When ThZn2Al2 (#139) is calculated with DFT-r2SCAN, the volume is 19.0 Å³/atom.

We ran DFT-r2SCAN on Dy2Hg2Sn (#127) and found that its volume is 25.3 Å³/atom.

When YbPdH3 (#221) is calculated with DFT-r2SCAN, the volume is 10.1 Å³/atom.

When AuTlPo (#51) is calculated with r2SCAN+rVV10, the volume is 30.9 Å³/atom.

When PdSe2 (Pnnm) is calculated with DFT-r2SCAN, the volume is 23.4 Å³/atom. As measured, PdSe2 (Pbca) has a volume of 21.20 Å³/atom (diffraction).

When PdCuBe2 (#225) is calculated with DFT-PBE, the volume is 10.7 Å³/atom.

We ran DFT-PBE on Li3Pt2Bi (P-4m2) and found that its volume is 20.3 Å³/atom.

We ran DFT-r2SCAN on alpha-yttrium sulfide fluoride (#129) and found that its volume is 16.2 Å³/atom. When YSF (P63/mmc) is measured, the volume is 19.75 Å³/atom (diffraction).

When ThRuTe (#216) is calculated with DFT-r2SCAN, the volume is 24.9 Å³/atom.

We ran DFT-r2SCAN on Li3Cu2Al (P-3m1) and found that its volume is 13.7 Å³/atom.

We ran r2SCAN+rVV10 on NiSi5P4 (#82) and found that its volume is 17.8 Å³/atom.

When Zn5TeSe4 (I-4m2) is calculated with DFT-r2SCAN, the volume is 23.8 Å³/atom.

When BaPd2AuP (#129) is calculated with DFT-r2SCAN, the volume is 20.6 Å³/atom.

When Na2Au (#139) is calculated with DFT-PBE, the volume is 24.4 Å³/atom. In experiments on Na2Au (I4/mcm), the volume is 25.31 Å³/atom (diffraction).

When Li2ZnAl2O5 (#4) is calculated with DFT-r2SCAN, the volume is 10.4 Å³/atom.

We ran DFT-r2SCAN on LaCoN (#131) and found that its volume is 16.6 Å³/atom.